Crystal  Symmetry  System  observed  Method  Volume [Å³/atom]
AsSe2  P21  -  -  r²SCAN+rVV10  25
Sc2ZnGe3  Amm2  spin-unpolarized  -  r2SCAN  18
Ni3RuSb3  Cmcm  -  -  r²SCAN+rVV10  16
Ta2MoC2  P4/m  -  -  r2SCAN  12
SiO2  C2/m  -  SiO2 (P3121): volume 12.58 Å³/atom (diffraction)  r²SCAN+U+rVV10  14
NaFeO3  Cmcm  -  -  r2SCAN  10
Mg8VO9  P-3m1  -  -  r2SCAN  9
Y2CoSe2F4  P-3m1  -  -  r²SCAN+rVV10  15